Relaxed structures from a DFT study of interstitial W in GeSe2 (I-42d)

They can include metastable forms and reference structures, such as a clean host or a free molecule. Learned potentials proposed many of the starting structures, and made any amorphous part.

A periodic cell (Ge16Se32W, charge -4), relaxed in HSE06:
49
Lattice="-11.5864 0 0 0 -11.5864 0 -5.7932 -5.7932 9.6418" pbc="T T T"
Se -4.504 -4.293 0.893
Se -7.292 -7.485 1.038
Se -1.409 -1.288 0.999
Se -4.601 -10.567 1.091
Se -10.117 -4.199 1.169
Se -9.969 -10.156 1.276
Se -1.159 -7.133 1.275
Se -7.461 -1.502 1.389
Ge -5.941 -8.973 2.298
Ge -11.72 -2.859 2.297
Ge -11.362 -8.634 2.42
Ge -5.869 -2.986 2.364
Se -4.447 -7.419 3.288
Se -13.025 -10.056 3.361
Se -13.297 -4.172 3.371
Se -10.027 -7.053 3.539
Se -10.271 -13.056 3.559
Se -4.57 -13.169 3.706
Se -7.345 -4.287 3.707
Se -7.376 -9.994 3.842
Ge -2.963 -8.721 4.592
Ge -8.831 -14.415 4.892
Ge -14.398 -14.284 5.04
Ge -8.687 -8.319 5.039
Se -4.308 -4.575 5.618
Se -4.321 -10.258 5.731
Se -10.234 -9.981 5.726
Se -13.11 -7.321 5.786
Se -10.151 -4.328 6.047
Se -7.65 -12.771 6.101
Se -7.293 -6.982 6.286
Se -12.307 -12.122 6.645
Ge -14.56 -5.873 6.998
Ge -14.409 -11.266 7.312
Ge -9.033 -11.703 7.841
Ge -8.743 -5.518 7.765
W -11.21 -10.227 8.009
Se -10.529 -7.733 8.143
Se -6.738 -15.599 8.202
Se -15.858 -12.947 8.234
Se -13.027 -16.189 8.268
Se -15.891 -7.183 8.437
Se -7.173 -10.246 8.458
Se -13.455 -9.684 8.773
Se -9.529 -13.678 9.155
Ge -11.4 -12.328 9.347
Ge -17.278 -17.175 9.536
Ge -11.821 -6.267 9.489
Ge -17.2 -11.543 9.581

A periodic cell (Ge16Se32W, charge +4), relaxed in HSE06 with forces of up to 0.16 eV/Å left:
49
Lattice="-11.5864 0 0 0 -11.5864 0 -5.7932 -5.7932 9.6418" pbc="T T T"
Ge -5.747 -11.57 0.003
Ge -11.611 -0.15 0.071
Se -1.482 -6.91 1.032
Se -10.272 -10.124 1.184
Se -4.308 -10.114 1.171
Se -7.146 -7.134 1.199
Se -10.435 -4.402 1.244
W -1.061 -4.376 1.227
Se -4.202 -4.324 1.175
Se -7.139 -1.52 1.17
Se -1.46 -1.773 1.409
Ge -11.619 -8.545 2.338
Ge -5.745 -8.668 2.352
Ge -5.69 -2.888 2.398
Se -9.725 -13.048 3.398
Se -7.287 -10.055 3.491
Se -13.091 -9.984 3.462
Se -10.153 -7.105 3.482
Ge -12 -13.582 3.621
Se -4.364 -7.209 3.604
Se -4.292 -13.089 3.689
Se -7.053 -4.359 3.667
Se -12.818 -4.286 3.785
Ge -8.69 -8.575 4.667
Ge -2.917 -8.62 4.789
Ge -8.524 -2.951 4.844
Ge -3.108 -3.098 4.917
Se -4.264 -10.225 5.914
Se -10.219 -9.939 5.879
Se -7.248 -7.22 5.949
Se -13.038 -13.24 5.976
Se -7.231 -12.789 6.057
Se -13.078 -7.268 6.08
Se -4.448 -4.536 6.145
Se -10.033 -4.236 6.081
Ge -8.879 -11.357 7.129
Ge -14.326 -11.473 7.165
Ge -8.691 -5.847 7.21
Ge -14.504 -5.892 7.368
Se -10.09 -12.95 8.329
Se -7.012 -10.196 8.309
Ge -6.206 -12.505 8.435
Se -12.863 -10.07 8.354
Se -10.18 -7.233 8.373
Se -13.088 -15.981 8.509
Se -15.49 -13.037 8.532
Se -7.282 -16.097 8.569
Se -15.926 -7.379 8.578
Ge -11.494 -11.556 9.613

A periodic cell (Ge16Se32W, charge -4, net moment 2 μB), relaxed in HSE06:
49
Lattice="-11.5864 0 0 0 -11.5864 0 -5.7932 -5.7932 9.6418" pbc="T T T"
Se -7.287 -7.485 1.045
Se -4.567 -4.344 0.992
Se -1.403 -1.279 1.005
Se -4.606 -10.55 1.095
Se -10.09 -4.161 1.145
Se -1.106 -7.129 1.223
Se -9.974 -10.174 1.272
Se -7.5 -1.491 1.451
Ge -5.938 -8.961 2.323
Ge -11.715 -2.862 2.289
Ge -11.345 -8.631 2.406
Ge -5.897 -2.963 2.423
Se -13.088 -10.028 3.248
Se -4.477 -7.387 3.327
Se -13.293 -4.185 3.343
Se -9.963 -7.073 3.492
Se -10.281 -13.077 3.591
Se -4.559 -13.153 3.723
Se -7.348 -4.311 3.736
Se -7.354 -10.035 3.847
Ge -2.937 -8.691 4.567
Ge -8.85 -14.457 4.907
Ge -14.369 -14.295 5.027
Ge -8.72 -8.4 5.034
Se -10.483 -9.844 5.629
Se -4.301 -4.563 5.627
Se -4.224 -10.284 5.716
Se -13.098 -7.304 5.789
Se -7.615 -12.804 6.051
Se -10.173 -4.347 6.086
Se -7.351 -7.064 6.321
Se -12.284 -12.192 6.63
Ge -14.562 -5.874 7.003
Ge -14.312 -11.248 7.302
Ge -8.982 -11.759 7.784
Ge -8.753 -5.544 7.789
W -11.118 -10.225 8.046
Se -6.746 -15.6 8.184
Se -15.783 -12.91 8.21
Se -10.607 -7.68 8.184
Se -13.055 -16.173 8.293
Se -7.183 -10.263 8.447
Se -15.899 -7.196 8.425
Se -13.471 -9.63 8.725
Se -9.516 -13.664 9.159
Ge -11.381 -12.296 9.401
Ge -17.278 -17.175 9.516
Ge -17.153 -11.519 9.554
Ge -11.875 -6.235 9.551

A periodic cell (Ge16Se32W, charge -1, net moment 3 μB), relaxed in HSE06:
49
Lattice="-11.5864 0 0 0 -11.5864 0 -5.7932 -5.7932 9.6418" pbc="T T T"
Ge -5.569 -11.613 0.16
W -2.216 -2.468 0.406
Se -10.552 -10.604 1.017
Se -1.41 -7.298 1.036
Se -4.196 -9.938 1.155
Se -3.87 -4.279 1.188
Se -6.941 -6.914 1.257
Se -10.12 -4.564 1.334
Se -6.981 -1.484 1.343
Se -2.478 -12.486 2.092
Ge -11.888 -3.091 2.067
Ge -11.568 -8.821 2.181
Ge -5.644 -8.549 2.39
Ge -5.666 -3.017 2.647
Se -9.956 -7.383 3.179
Se -10.439 -13.139 3.314
Se -7.073 -10.101 3.46
Se -7.488 -4.311 3.622
Se -4.226 -7.159 3.688
Se -12.859 -9.965 3.787
Se -13.034 -4.394 3.78
Se -4.503 -13.091 4.128
Ge -8.636 -8.731 4.58
Ge -9.028 -2.881 4.66
Ge -14.344 -8.546 4.916
Ge -14.379 -14.505 4.993
Se -7.424 -13.047 5.795
Se -7.274 -7.259 5.812
Se -10.077 -10.074 5.88
Se -10.336 -4.473 5.905
Se -4.138 -10.129 6.024
Se -12.889 -13.047 6.13
Se -12.931 -7.154 6.169
Se -4.21 -4.327 6.269
Ge -8.684 -5.756 6.985
Ge -8.593 -11.441 7.087
Ge -14.309 -11.556 7.272
Ge -14.408 -5.812 7.447
Se -7.14 -16.078 8.157
Se -15.887 -13.008 8.286
Se -9.969 -12.874 8.338
Se -6.992 -10.025 8.293
Se -12.917 -10.048 8.485
Se -15.824 -7.345 8.483
Se -9.878 -7.276 8.462
Se -12.874 -16.021 8.636
Ge -6.267 -6.348 9.407
Ge -17.264 -11.632 9.602
Ge -11.285 -11.378 9.578

A periodic cell (Ge16Se32W, charge -1, net moment 1 μB), relaxed in HSE06:
49
Lattice="-11.5864 0 0 0 -11.5864 0 -5.7932 -5.7932 9.6418" pbc="T T T"
Ge -5.567 -5.563 0.002
Ge -5.516 -11.571 0.067
W -2.2 -2.383 0.404
Se -1.429 -7.336 1.025
Se -10.538 -10.609 1.055
Se -4.202 -9.916 1.166
Se -7.015 -6.978 1.224
Se -10.174 -4.577 1.326
Se -3.967 -4.215 1.349
Se -6.967 -1.432 1.259
Se -2.514 -12.485 2.114
Ge -11.992 -3.161 2.059
Ge -11.558 -8.82 2.189
Ge -5.675 -8.547 2.389
Ge -5.656 -2.897 2.534
Se -10.361 -13.209 3.242
Se -9.988 -7.37 3.229
Se -7.115 -10.095 3.446
Se -7.258 -4.301 3.553
Se -4.235 -7.165 3.674
Se -12.87 -9.971 3.77
Se -12.971 -4.447 3.893
Se -4.506 -13.175 4.125
Ge -8.636 -8.71 4.605
Ge -8.883 -2.849 4.589
Ge -14.376 -8.574 4.898
Ge -14.361 -14.583 5.038
Se -7.4 -12.997 5.84
Se -7.229 -7.244 5.784
Se -10.178 -4.444 5.794
Se -10.099 -10.039 5.896
Se -4.183 -10.139 6.011
Se -12.922 -13.029 6.112
Se -12.955 -7.218 6.17
Se -4.225 -4.357 6.305
Ge -8.629 -5.758 6.996
Ge -8.637 -11.412 7.111
Ge -14.352 -11.558 7.266
Ge -14.402 -5.848 7.449
Se -7.101 -16.077 8.176
Se -15.945 -13.015 8.242
Se -10.008 -12.82 8.407
Se -7.033 -10.002 8.355
Se -9.827 -7.315 8.448
Se -12.981 -10.053 8.507
Se -12.863 -16.005 8.565
Se -15.783 -7.355 8.551
Ge -6.262 -6.37 9.432
Ge -17.298 -11.653 9.6

A periodic cell (Ge16Se32W, charge +3, net moment 3 μB), relaxed in DD-RSH-CAM:
49
Lattice="-11.5864 0 0 0 -11.5864 0 -5.7932 -5.7932 9.6418" pbc="T T T"
Ge -5.969 -11.379 0.16
Ge -11.408 -6.006 0.17
Se -4.197 -4.246 0.95
Se -1.596 -1.548 0.966
Se -10.134 -4.301 1.133
Se -7.241 -1.495 1.13
Se -10.246 -10.227 1.32
Se -7.138 -7.163 1.284
Se -4.414 -10.151 1.4
Se -1.378 -7.248 1.398
Ge -11.692 -2.987 2.302
Ge -5.677 -2.81 2.29
Ge -11.578 -8.74 2.59
Ge -5.794 -8.624 2.561
Se -10.222 -13.06 3.383
Se -7.148 -4.323 3.368
Se -4.287 -13.021 3.574
Se -13.104 -4.368 3.559
Se -12.995 -10.133 3.82
Se -7.249 -10.077 3.769
Se -10.122 -7.271 3.786
Se -4.355 -7.246 3.787
Ge -8.672 -2.891 4.483
Ge -2.895 -2.901 4.806
Ge -14.495 -8.7 4.966
Ge -8.681 -8.675 4.982
Se -7.289 -13.023 5.717
Se -10.063 -4.321 5.731
Se -13.031 -13.068 6
Se -4.348 -4.317 5.999
Se -4.33 -10.202 6.105
Se -13.085 -7.226 6.141
Se -9.974 -9.92 6.635
Se -7.384 -7.454 6.643
Ge -8.684 -11.889 7.195
Ge -14.473 -11.681 7.244
Ge -8.684 -5.488 7.198
Ge -14.505 -5.705 7.255
Se -6.985 -10.561 8.237
Se -10.387 -6.823 8.222
Se -13.01 -10.245 8.433
Se -13.112 -15.8 8.476
Se -7.266 -15.744 8.479
Se -15.837 -13.171 8.499
Se -10.103 -13.217 8.48
Se -15.955 -7.123 8.471
W -8.684 -8.691 8.665
Ge -5.87 -17.296 9.59
Ge -11.518 -11.66 9.563

A periodic cell (Ge16Se32W, charge +2, net moment 2 μB), relaxed in DD-RSH-CAM:
49
Lattice="-11.5864 0 0 0 -11.5864 0 -5.7932 -5.7932 9.6418" pbc="T T T"
Ge -5.943 -11.399 0.145
Ge -11.424 -5.989 0.152
Se -4.16 -4.218 0.932
Se -1.635 -1.575 0.947
Se -10.164 -4.294 1.154
Se -7.213 -1.487 1.171
Se -10.226 -10.186 1.29
Se -7.165 -7.194 1.258
Se -4.394 -10.138 1.362
Se -1.38 -7.248 1.375
Ge -11.727 -2.96 2.304
Ge -5.642 -2.831 2.296
Ge -5.807 -8.644 2.524
Ge -11.563 -8.725 2.57
Se -10.227 -13.061 3.396
Se -7.144 -4.317 3.381
Se -4.283 -13.022 3.597
Se -13.108 -4.363 3.579
Se -7.261 -10.097 3.702
Se -13 -10.131 3.774
Se -10.122 -7.264 3.76
Se -4.375 -7.253 3.752
Ge -8.677 -2.895 4.503
Ge -14.48 -14.486 4.827
Ge -14.499 -8.699 4.921
Ge -8.673 -8.684 4.966
Se -7.307 -13.013 5.731
Se -10.049 -4.339 5.752
Se -13.031 -13.061 6.019
Se -4.349 -4.318 6.017
Se -4.321 -10.199 6.077
Se -13.094 -7.226 6.101
Se -9.941 -9.888 6.682
Se -7.405 -7.495 6.694
Ge -8.686 -11.854 7.223
Ge -8.684 -5.537 7.223
Ge -14.47 -11.659 7.253
Ge -14.504 -5.722 7.257
Se -6.958 -10.532 8.224
Se -10.416 -6.864 8.21
Se -13.024 -10.222 8.443
Se -13.109 -15.82 8.475
Se -7.256 -15.785 8.481
Se -15.828 -13.156 8.502
Se -10.119 -13.174 8.494
Se -15.936 -7.135 8.484
W -8.68 -8.693 8.696
Ge -5.866 -17.329 9.63
Ge -11.527 -11.617 9.61

A periodic cell (Ge16Se32W, charge +1, net moment 1 μB), relaxed in DD-RSH-CAM with forces of up to 0.11 eV/Å left:
49
Lattice="-11.5864 0 0 0 -11.5864 0 -5.7932 -5.7932 9.6418" pbc="T T T"
Ge -0.113 -11.534 0.029
Ge -5.882 -11.37 0.131
Ge -11.481 -5.969 0.12
Se -4.135 -4.226 0.893
Se -1.724 -1.563 0.94
Se -10.215 -4.289 1.147
Se -7.124 -7.208 1.232
Se -7.172 -1.455 1.164
Se -10.246 -10.178 1.316
Se -4.362 -10.129 1.409
Se -1.404 -7.254 1.367
Ge -11.749 -2.909 2.293
Ge -5.642 -2.873 2.255
Ge -5.795 -8.643 2.542
Ge -11.572 -8.697 2.58
Se -7.154 -4.378 3.296
Se -10.191 -13.073 3.417
Se -4.296 -13.068 3.584
Se -13.08 -4.369 3.586
Se -7.273 -10.08 3.702
Se -13 -10.102 3.806
Se -10.129 -7.236 3.756
Se -4.397 -7.233 3.795
Ge -8.629 -2.933 4.473
Ge -2.896 -2.93 4.815
Ge -14.513 -8.683 4.949
Ge -8.676 -8.656 4.987
Se -7.239 -13.088 5.687
Se -10.019 -4.341 5.744
Se -13.061 -13.059 5.997
Se -4.342 -4.328 6.037
Se -4.333 -10.197 6.091
Se -13.111 -7.232 6.158
Se -9.906 -9.844 6.734
Se -7.369 -7.47 6.698
Ge -8.655 -11.891 7.157
Ge -8.681 -5.542 7.243
Ge -14.485 -11.67 7.261
Ge -14.509 -5.71 7.315
Se -7 -10.48 8.23
Se -10.429 -6.885 8.188
Se -10.155 -13.231 8.393
Se -13.028 -10.244 8.447
Se -13.132 -15.79 8.53
Se -7.264 -15.769 8.496
Se -15.837 -13.154 8.522
Se -15.942 -7.125 8.534
W -8.642 -8.68 8.674
Ge -11.485 -11.651 9.554

A periodic cell (Ge16Se32W), relaxed in DD-RSH-CAM with forces of up to 0.18 eV/Å left:
49
Lattice="-11.5864 0 0 0 -11.5864 0 -5.7932 -5.7932 9.6418" pbc="T T T"
Ge -0.144 -11.484 0.011
Ge -5.844 -11.422 0.114
Ge -11.531 -5.97 0.095
Se -4.04 -4.27 0.894
Se -1.756 -1.56 0.912
Se -10.23 -4.312 1.14
Se -7.118 -7.222 1.245
Se -7.148 -1.49 1.159
Se -10.246 -10.139 1.297
Se -4.358 -10.142 1.414
Se -1.415 -7.255 1.402
Ge -11.753 -2.895 2.253
Ge -5.627 -2.936 2.253
Ge -5.794 -8.662 2.548
Ge -11.561 -8.681 2.596
Se -10.195 -13.038 3.341
Se -7.21 -4.393 3.314
Se -4.328 -13.074 3.605
Se -13.085 -4.336 3.575
Se -7.276 -10.086 3.711
Se -12.972 -10.098 3.835
Se -10.115 -7.23 3.782
Se -4.397 -7.249 3.807
Ge -8.662 -2.903 4.442
Ge -2.899 -2.908 4.814
Ge -14.499 -8.685 4.966
Ge -8.672 -8.665 5.026
Se -7.249 -13.071 5.637
Se -10.083 -4.226 5.738
Se -13.051 -13.065 6.011
Se -4.326 -4.334 6.031
Se -4.317 -10.199 6.109
Se -13.092 -7.226 6.161
Se -9.927 -9.882 6.739
Se -7.406 -7.492 6.767
Ge -8.64 -11.918 7.176
Ge -8.719 -5.479 7.2
Ge -14.473 -11.676 7.284
Ge -14.499 -5.71 7.32
Se -6.979 -10.441 8.177
Se -10.383 -6.941 8.186
Se -7.234 -15.708 8.431
Se -10.191 -13.26 8.373
Se -13.11 -15.813 8.543
Se -15.824 -13.157 8.548
Se -13.018 -10.256 8.47
Se -15.952 -7.093 8.545
W -8.675 -8.703 8.696
Ge -11.453 -11.662 9.58

A periodic cell (Ge16Se32W, charge -1, net moment 1 μB), relaxed in DD-RSH-CAM:
49
Lattice="-11.5864 0 0 0 -11.5864 0 -5.7932 -5.7932 9.6418" pbc="T T T"
Ge -5.572 -5.556 0.007
Ge -5.513 -11.561 0.063
W -2.196 -2.398 0.408
Se -1.426 -7.35 1.018
Se -10.547 -10.611 1.05
Se -4.202 -9.892 1.127
Se -7.004 -6.983 1.226
Se -10.192 -4.579 1.334
Se -3.982 -4.213 1.349
Se -6.95 -1.419 1.264
Se -2.517 -12.496 2.121
Ge -12.01 -3.16 2.071
Ge -11.566 -8.832 2.193
Ge -5.675 -8.555 2.386
Ge -5.647 -2.89 2.541
Se -10.364 -13.202 3.24
Se -9.996 -7.378 3.228
Se -7.107 -10.106 3.445
Se -7.251 -4.285 3.559
Se -4.236 -7.176 3.668
Se -12.875 -9.993 3.768
Se -12.977 -4.442 3.906
Se -4.495 -13.162 4.12
Ge -8.635 -8.717 4.592
Ge -8.887 -2.842 4.579
Ge -14.374 -8.587 4.886
Ge -14.361 -14.575 5.047
Se -7.407 -12.992 5.839
Se -7.243 -7.248 5.782
Se -10.168 -4.446 5.778
Se -10.088 -10.04 5.895
Se -4.171 -10.141 6.018
Se -12.925 -13.023 6.123
Se -12.966 -7.216 6.151
Se -4.223 -4.348 6.319
Ge -8.631 -5.754 6.992
Ge -8.635 -11.413 7.116
Ge -14.341 -11.549 7.284
Ge -14.407 -5.857 7.444
Se -7.099 -16.083 8.171
Se -15.918 -13.014 8.267
Se -7.032 -10.019 8.343
Se -10.006 -12.813 8.418
Se -12.854 -16.014 8.548
Se -12.97 -10.036 8.51
Se -9.846 -7.286 8.452
Se -15.785 -7.354 8.553
Ge -6.272 -6.378 9.435
Ge -17.298 -11.66 9.604

A periodic cell (Ge16Se32W, charge -2), relaxed in DD-RSH-CAM with forces of up to 0.12 eV/Å left:
49
Lattice="-11.5864 0 0 0 -11.5864 0 -5.7932 -5.7932 9.6418" pbc="T T T"
Ge -11.215 -11.498 0.047
Ge -5.776 -5.854 0.061
Se -10.104 -4.337 1.016
Se -1.272 -1.313 1.048
Se -7.281 -1.495 1.09
Se -4.382 -4.365 1.229
Se -4.453 -10.199 1.253
Se -9.869 -10.053 1.289
Se -7.188 -7.26 1.332
Se -1.211 -7.251 1.287
Ge -11.641 -2.958 2.24
Ge -5.798 -2.826 2.362
Ge -5.783 -8.752 2.511
Ge -11.412 -8.724 2.487
Se -10.18 -13.057 3.373
Se -7.395 -4.274 3.379
Se -4.35 -13.046 3.536
Se -12.931 -10.199 3.495
Se -13.106 -4.246 3.485
Se -7.221 -10.229 3.644
Se -4.195 -7.357 3.594
Se -9.988 -7.322 3.764
Ge -8.818 -2.882 4.653
Ge -14.315 -8.788 4.806
Ge -14.537 -14.525 5.035
Ge -8.583 -8.803 4.961
Se -10.384 -4.241 5.738
Se -12.884 -12.842 5.76
Se -7.36 -13.134 5.951
Se -4.195 -10.219 5.98
Se -5.427 -4.564 6.022
Se -10.113 -10.225 6.094
Se -12.86 -7.507 6.07
Se -6.813 -7.952 6.238
Ge -14.468 -5.748 6.745
Ge -14.315 -11.659 7.129
Ge -8.977 -5.415 7.202
Ge -8.739 -11.741 7.264
W -6.51 -5.845 7.471
Se -15.944 -7.255 8.207
Se -13.094 -15.975 8.305
Se -15.817 -13.128 8.266
Se -10.248 -7.074 8.298
Se -10.149 -13.135 8.541
Se -7.22 -10.384 8.459
Se -13.025 -10.244 8.508
Se -7.822 -15.692 8.748
Ge -11.707 -17.333 9.576
Ge -17.219 -11.722 9.558

A periodic cell (Ge16Se32W, charge -3, net moment 1 μB), relaxed in DD-RSH-CAM:
49
Lattice="-11.5864 0 0 0 -11.5864 0 -5.7932 -5.7932 9.6418" pbc="T T T"
Se -4.537 -4.326 0.925
Se -1.397 -1.284 0.985
Se -4.62 -10.535 1.112
Se -7.297 -7.442 1.067
Se -1.159 -7.161 1.248
Se -10.126 -4.207 1.15
Se -9.97 -10.163 1.258
Se -7.491 -1.491 1.415
Ge -5.94 -8.935 2.32
Ge -11.719 -2.857 2.278
Ge -11.365 -8.657 2.401
Ge -5.882 -2.952 2.383
Se -4.439 -7.409 3.325
Se -13.304 -4.175 3.325
Se -13.018 -10.075 3.351
Se -10.049 -7.084 3.548
Se -10.28 -13.077 3.569
Se -4.548 -13.155 3.69
Se -7.326 -4.294 3.7
Se -7.36 -10.017 3.834
Ge -2.926 -8.718 4.583
Ge -8.832 -14.441 4.877
Ge -14.363 -14.281 5.003
Ge -8.684 -8.354 5.008
Se -4.293 -4.53 5.639
Se -10.285 -9.965 5.724
Se -4.228 -10.29 5.756
Se -13.108 -7.288 5.77
Se -10.138 -4.353 6.044
Se -7.644 -12.782 6.068
Se -7.319 -7.05 6.303
Se -12.294 -12.199 6.689
Ge -14.556 -5.854 6.995
Ge -14.357 -11.287 7.337
Ge -9 -11.755 7.814
Ge -8.732 -5.529 7.757
W -11.168 -10.172 8.031
Se -6.75 -15.605 8.191
Se -15.824 -12.936 8.24
Se -10.608 -7.675 8.169
Se -13.024 -16.17 8.274
Se -15.9 -7.178 8.402
Se -7.214 -10.267 8.467
Se -13.459 -9.662 8.759
Se -9.574 -13.66 9.138
Ge -11.421 -12.278 9.368
Ge -17.273 -17.177 9.519
Ge -11.863 -6.214 9.546
Ge -17.208 -11.552 9.58

A periodic cell (Ge16Se32W, charge -4), relaxed in DD-RSH-CAM:
49
Lattice="-11.5864 0 0 0 -11.5864 0 -5.7932 -5.7932 9.6418" pbc="T T T"
Se -4.517 -4.297 0.896
Se -7.284 -7.483 1.036
Se -1.402 -1.286 0.999
Se -4.612 -10.562 1.088
Se -10.125 -4.199 1.173
Se -9.971 -10.155 1.279
Se -1.157 -7.135 1.274
Se -7.456 -1.497 1.387
Ge -5.939 -8.969 2.299
Ge -11.719 -2.855 2.299
Ge -11.361 -8.634 2.419
Ge -5.876 -2.988 2.363
Se -4.442 -7.423 3.288
Se -13.018 -10.051 3.367
Se -13.294 -4.168 3.368
Se -10.027 -7.061 3.541
Se -10.271 -13.055 3.56
Se -4.568 -13.178 3.697
Se -7.344 -4.29 3.708
Se -7.371 -9.994 3.839
Ge -2.963 -8.725 4.59
Ge -8.829 -14.414 4.886
Ge -14.4 -14.287 5.037
Ge -8.686 -8.325 5.035
Se -4.306 -4.578 5.62
Se -4.31 -10.268 5.732
Se -10.225 -9.983 5.73
Se -13.117 -7.323 5.783
Se -10.141 -4.327 6.043
Se -7.662 -12.77 6.102
Se -7.305 -6.985 6.287
Se -12.313 -12.124 6.654
Ge -14.559 -5.874 6.997
Ge -14.406 -11.266 7.315
Ge -9.036 -11.695 7.84
Ge -8.743 -5.515 7.768
W -11.211 -10.224 8.008
Se -10.535 -7.726 8.143
Se -6.733 -15.603 8.206
Se -15.858 -12.936 8.235
Se -13.027 -16.194 8.266
Se -15.89 -7.178 8.437
Se -7.176 -10.248 8.463
Se -13.463 -9.695 8.777
Se -9.53 -13.668 9.147
Ge -11.398 -12.321 9.344
Ge -17.274 -17.175 9.539
Ge -11.82 -6.267 9.486
Ge -17.203 -11.541 9.584

A periodic cell (Ge16Se32W, charge +4), relaxed in DD-RSH-CAM with forces of up to 0.18 eV/Å left:
49
Lattice="-11.5864 0 0 0 -11.5864 0 -5.7932 -5.7932 9.6418" pbc="T T T"
Ge -5.755 -11.567 0.009
Ge -11.608 -0.153 0.081
Se -1.465 -6.908 1.004
Se -10.274 -10.128 1.187
Se -4.316 -10.113 1.172
Se -7.148 -7.138 1.2
Se -10.436 -4.398 1.243
W -1.044 -4.369 1.225
Se -4.219 -4.327 1.179
Se -7.142 -1.519 1.172
Se -1.451 -1.77 1.423
Ge -11.613 -8.538 2.32
Ge -5.752 -8.673 2.353
Ge -5.699 -2.888 2.396
Se -9.722 -13.04 3.428
Se -13.089 -9.966 3.447
Se -7.293 -10.047 3.503
Se -10.156 -7.109 3.482
Ge -11.992 -13.591 3.623
Se -4.371 -7.216 3.6
Se -4.292 -13.102 3.684
Se -7.054 -4.355 3.675
Se -12.804 -4.288 3.784
Ge -8.696 -8.57 4.674
Ge -2.924 -8.623 4.782
Ge -3.1 -3.109 4.9
Ge -8.521 -2.956 4.857
Se -4.26 -10.235 5.905
Se -10.212 -9.939 5.886
Se -13.036 -13.253 5.965
Se -7.259 -7.21 5.952
Se -7.231 -12.782 6.068
Se -13.088 -7.279 6.076
Se -4.439 -4.537 6.134
Se -10.03 -4.235 6.09
Ge -8.874 -11.348 7.141
Ge -14.319 -11.475 7.154
Ge -8.698 -5.848 7.221
Ge -14.506 -5.895 7.359
Se -10.09 -12.938 8.334
Se -6.999 -10.195 8.305
Ge -6.197 -12.491 8.429
Se -12.864 -10.078 8.351
Se -10.19 -7.227 8.381
Se -13.092 -15.99 8.501
Se -15.493 -13.032 8.522
Se -7.284 -16.11 8.58
Se -15.929 -7.37 8.573
Ge -11.502 -11.56 9.617

A periodic cell (Ge16Se32W, charge -4, net moment 2 μB), relaxed in DD-RSH-CAM:
49
Lattice="-11.5864 0 0 0 -11.5864 0 -5.7932 -5.7932 9.6418" pbc="T T T"
Se -7.282 -7.487 1.042
Se -4.578 -4.347 1.002
Se -1.391 -1.277 1.003
Se -4.614 -10.545 1.098
Se -10.101 -4.16 1.146
Se -1.103 -7.13 1.222
Se -9.981 -10.173 1.278
Se -7.492 -1.49 1.444
Ge -5.939 -8.958 2.326
Ge -11.714 -2.857 2.293
Ge -11.346 -8.628 2.409
Ge -5.902 -2.966 2.424
Se -13.081 -10.027 3.25
Se -4.473 -7.392 3.327
Se -13.288 -4.186 3.342
Se -9.961 -7.076 3.489
Se -10.279 -13.074 3.59
Se -4.562 -13.157 3.715
Se -7.347 -4.312 3.737
Se -7.352 -10.033 3.845
Ge -2.935 -8.695 4.562
Ge -8.849 -14.455 4.9
Ge -14.374 -14.298 5.018
Ge -8.723 -8.403 5.028
Se -10.47 -9.851 5.627
Se -4.295 -4.566 5.63
Se -4.213 -10.289 5.712
Se -13.109 -7.306 5.79
Se -7.624 -12.805 6.051
Se -10.161 -4.348 6.081
Se -7.366 -7.067 6.322
Se -12.286 -12.194 6.638
Ge -14.563 -5.876 7.008
Ge -14.308 -11.243 7.303
Ge -8.979 -11.758 7.784
Ge -8.754 -5.542 7.795
W -11.123 -10.223 8.047
Se -6.742 -15.604 8.185
Se -15.776 -12.901 8.214
Se -10.617 -7.672 8.183
Se -13.054 -16.176 8.293
Se -15.901 -7.195 8.426
Se -7.183 -10.266 8.452
Se -13.482 -9.631 8.728
Se -9.516 -13.658 9.158
Ge -11.38 -12.295 9.401
Ge -17.273 -17.173 9.515
Ge -11.872 -6.23 9.549
Ge -17.154 -11.52 9.556

A periodic cell (Ge16Se32W, charge -1, net moment 3 μB), relaxed in DD-RSH-CAM:
49
Lattice="-11.5864 0 0 0 -11.5864 0 -5.7932 -5.7932 9.6418" pbc="T T T"
Ge -5.568 -11.611 0.166
W -2.21 -2.472 0.395
Se -10.553 -10.597 1.02
Se -1.402 -7.298 1.032
Se -4.201 -9.942 1.161
Se -3.909 -4.257 1.186
Se -6.936 -6.917 1.259
Se -10.124 -4.567 1.336
Se -6.971 -1.49 1.34
Se -2.451 -12.488 2.095
Ge -11.892 -3.093 2.073
Ge -11.57 -8.821 2.184
Ge -5.644 -8.55 2.391
Ge -5.668 -3.01 2.66
Se -9.959 -7.387 3.181
Se -10.443 -13.146 3.319
Se -7.071 -10.1 3.461
Se -7.486 -4.312 3.62
Se -4.225 -7.163 3.682
Se -12.86 -9.966 3.786
Se -13.038 -4.396 3.778
Se -4.494 -13.092 4.125
Ge -8.635 -8.73 4.577
Ge -9.024 -2.881 4.655
Ge -14.344 -8.548 4.909
Ge -14.376 -14.505 4.99
Se -7.429 -13.047 5.791
Se -7.288 -7.26 5.821
Se -10.069 -10.074 5.877
Se -10.33 -4.467 5.902
Se -4.128 -10.128 6.024
Se -12.895 -13.046 6.132
Se -12.939 -7.156 6.167
Se -4.202 -4.325 6.271
Ge -8.687 -5.747 6.99
Ge -8.597 -11.449 7.083
Ge -14.309 -11.557 7.274
Ge -14.407 -5.813 7.448
Se -7.139 -16.075 8.158
Se -15.882 -13.007 8.29
Se -9.97 -12.875 8.341
Se -6.993 -10.051 8.281
Se -12.914 -10.053 8.483
Se -15.827 -7.338 8.482
Se -9.897 -7.252 8.457
Se -12.868 -16.028 8.635
Ge -6.266 -6.339 9.414
Ge -17.26 -11.634 9.601
Ge -11.288 -11.383 9.578
